Computed values

At the revPBE level, tetragonal IrNi2 in No. 140 (remark: doubtful: it includes the strain energy of another functional's geometry) shows a formation energy of 0.37 eV per atom.

At the DFT-PBE level, YScGaN3 in P3m1 shows a hole mass (harmonic mean over directions) of 0.628 m_e, a shear modulus (Hill average) of 64.58 GPa, a Young's modulus (Hill average) of 172.9 GPa, an elastic constant C11 of 321.2 GPa and an elastic constant C12 of 130.1 GPa.

According to DFT (LDA), Al4C2Sn in R3m (at 2 GPa) has a density of states within about 0.2 eV of the Fermi level of 0.220 states/eV per atom.

At the vdW-DF-cx level, alpha-tin shows a density of states within about 0.2 eV of the Fermi level of 0.078 states/eV per atom.

According to DFT-PBEsol, trigonal TiSi3O8 in No. 156 has a theoretical band gap of 4.26 eV.

At the r2SCAN+D3(BJ) level, monoclinic niobium tetrabromide (NbBr4) in No. 12 shows a volume of 28.9 Å³ per atom. Experimentally, it has a volume of 28.93 Å³/atom (298 K, diffraction).

At the LAK level, CsCl-type IrGa shows a volume of 14.3 Å³ per atom. Measurements on it find a volume of 13.55 Å³/atom (diffraction).

According to HSEsol, rock-salt chromium nitride (remark: not the ground state) has a magnetic moment of 1.49 μB per atom.

According to DFT-PBE, NaPS3 in C2/m has a mean distance from the Na site to its 4 nearest neighbours of 2.909 Å.

According to r2SCAN+D3(BJ)-ATM, In5ScN6 in P31m (on the lattice of In5AlN6) has a hole mass (harmonic mean over directions) of 0.443 m_e.

According to SevenNet-0 (machine-learned potential), defect chalcopyrite cadmium gallium telluride (uniaxial ε_[001] = +1.5%, ε_⊥ = 0) has an energy relative to the unstrained cell of 0.817 meV/atom and a uniaxial stress, positive in tension of 0.504 GPa.

According to DFT-r2SCAN, trigonal CaFe2Si2O8 in No. 165 has a largest spin moment on one atom of 4.070 μB.

At the DFT-PBEsol level, Ta2O5 in Pmm2 (-1.5% uniaxial strain along [010]) shows a volume of 12.3 Å³ per atom. Measurements on unstrained Ta2O5 (Pmmm) find a volume of 12.73 Å³/atom (diffraction).

According to DFT-PBEsol, a sheet of Al2TeSe has a theoretical smallest direct gap of 1.877 eV.

According to DFT (LDA), orthorhombic bismuth oxyfluoride (BiOF) in No. 70 has a formation energy of -1.85 eV per atom.

At the DFT-r2SCAN level, hexagonal MgCuO2 in No. 187 shows a volume of 10.8 Å³ per atom.

At the rev-vdW-DF2 level, trigonal TaMo3S4Se4 in No. 156 (-1% (0001) biaxial strain) shows a density of states within about 0.4 eV of the Fermi level of 0.221 states/eV per atom, an energy relative to the unstrained cell of 3.195 meV/atom and a mean in-plane stress, positive in tension of -2.422 GPa.

According to DFT-PBEsol, orthorhombic selenium (Se) in No. 51 has a volume of 21.8 Å³ per atom. Measurements on Se (P21/c) find a volume of 29.81 Å³/atom (299 K, diffraction).

According to LAK, Sc12MnCoTe4 in P-62m has a theoretical band gap of 0.00 eV.

At the GFN1-xTB (tight binding) level, an atomically thin sheet of ordered W0.5Mo0.5Se2 (remark: without LO-TO splitting) shows a highest zone-center phonon of 309 cm⁻¹.

At the SevenNet-l3i5 (machine-learned potential) level, Sn4SSe3 in P4/mmm shows a volume of 27.1 Å³ per atom.

At the DFT-PBEsol level, CuCo2BiO4 in C2/m (at 10 GPa) (remark: doubtful) shows a density of states within about 0.2 eV of the Fermi level of 0.325 states/eV per atom.

According to PET-OMAD-S (machine-learned potential), tetragonal Ga3P2As in No. 119 (at the lattice parameters of In3P2As) has an elastic constant C44 of 36.37 GPa, a Poisson's ratio (Hill average) of 0.024, a longitudinal speed of sound in a polycrystal of 4.299 km/s, a transverse speed of sound in a polycrystal of 3.002 km/s and an elastic Debye temperature of 326.4 K.

According to PET-OMAD-S (machine-learned potential), tetragonal ScBiO2Te in No. 107 (-3% equibiaxial strain in (110), other strain components zero) (remark: without LO-TO splitting) has a highest zone-center phonon of 514 cm⁻¹.